| Crystal | Space group | System | expt. | Method | Result |
|---|---|---|---|---|---|
| CuNi2O4 | Fd-3m | biaxial ε∥ = -0.8%, (001) plane | - | DFT (PBEsol) | largest single-site spin moment (m_max) 0.252 μ_B; strain energy 0.550 meV atom⁻¹ |
| Mg3V9FeSi5 | P-62m | - | - | DFT (PBE) | largest single-site spin moment (m_max) 0.340 μ_B |
| RbKVF6 | P2_1 | - | - | PBE+U | largest single-site spin moment (m_max) 0.980 μ_B |
| TiBiSc2O6 | R3 | at the lattice parameters of TiBiFe2O6 | - | DFT (PBE) | largest single-site spin moment (m_max) 0.160 μ_B |
| Sc2Mn21C6 | Fm-3m | - | - | DFT (PBE) | largest single-site spin moment (m_max) 1.870 μ_B |
| CrPS4 | C2/m | - | ordered moment 2.8 μB (for Cr, 3 K, neutron powder diffraction) | optB88-vdW | largest single-site spin moment (m_max) 2.953 μ_B |
| MnBi2Te4 | R-3m | ε = -4.5% along [11-20], all other strain components zero | unstrained MnBi2Te4 (R-3m): ordered moment 4.04 μB (for Mn, 10 K, neutron powder diffraction) | PBE+D3(BJ) | largest single-site spin moment (m_max) 4.116 μ_B; strain energy 16.17 meV atom⁻¹; axial stress under uniaxial loading (tensile positive) -3.892 GPa |
| NiSn3O2F10 | C2/m | - | - | DFT (r2SCAN) | largest single-site spin moment (m_max) 1.810 μ_B |
| K2NaMnF6 | I4/mmm | +1.2% biaxial strain in the (001) plane | - | DFT (PBE) | largest single-site spin moment (m_max) 3.606 μ_B; strain energy 0.807 meV atom⁻¹; mean biaxial stress (tension positive) 0.982 GPa |
| RbAg7Co2O6 | C2/m | - | - | PBE+U | largest single-site spin moment (m_max) 2.550 μ_B |
| CaMnO2 | C2/m | biaxial ε∥ = -0.8%, (001) plane | - | DFT (PBE) | largest single-site spin moment (m_max) 4.415 μ_B; strain energy 1.411 meV atom⁻¹; mean biaxial stress (tension positive) -2.042 GPa |
| La2FeAlO6 | Fm-3m | - | - | r²SCAN+rVV10 | largest single-site spin moment (m_max) 3.898 μ_B |
| Fe2Te3O8 | C2/c | - | - | PBE+U | largest single-site spin moment (m_max) 3.740 μ_B |
| GdScO3 | P3m1 | - | - | WC | largest single-site spin moment (m_max) 6.872 μ_B |
| In2MnSnTe4 | I-42m | biaxial ε∥ = +0.8%, (001) plane | - | DFT (PBEsol) | largest single-site spin moment (m_max) 4.037 μ_B; strain energy 0.466 meV atom⁻¹; mean biaxial stress (tension positive) 0.357 GPa |
| NaMn2InS4 | I-42m | - | - | PBE+U | largest single-site spin moment (m_max) 4.522 μ_B |